Computed values

ScGeS in P4/nmm
functional: MN12-L
electronic density of states near the Fermi level (within about 0.2 eV): 0.310 states/eV per atom

fcc Ag, +1.5% biaxial strain in the (110) plane, other dimensions held
functional: r²SCAN+D4
electronic density of states near the Fermi level (within about 0.2 eV): 0.261 states/eV per atom
average band velocity magnitude at E$_F$: 14.63 10⁵ m/s
orientationally averaged unscreened plasma frequency: 9.262 eV
direction-averaged ρλ: 8.615 10⁻¹⁶ Ω m²
energy relative to the unstrained structure: 5.343 meV per atom
mean biaxial stress (tension positive): 3.350 GPa
experimental value: unstrained Ag (Fm-3m): plasma energy 9.1 eV (Drude model parameter)

L10 FePt, +3% uniaxial strain along [100]
functional: r²SCAN+rVV10
electronic density of states near the Fermi level (within about 0.2 eV): 0.659 states/eV per atom
average band velocity magnitude at E$_F$: 4.900 10⁵ m/s
electron spin polarization in an energy window around E$_F$: -61.28 %
largest on-site spin moment: 3.277 μB
uniaxial tensile stress (negative in compression): 7.341 GPa
experimental value: FePt (P4/mmm): ordered moment 2.8 μB (for Fe, by neutron diffraction, on a bulk sample)

tetragonal CrSi$_2$ in I4/mmm, tetragonal
functional: r²SCAN+SOC
electronic density of states near the Fermi level (within about 0.2 eV): 0.060 states/eV per atom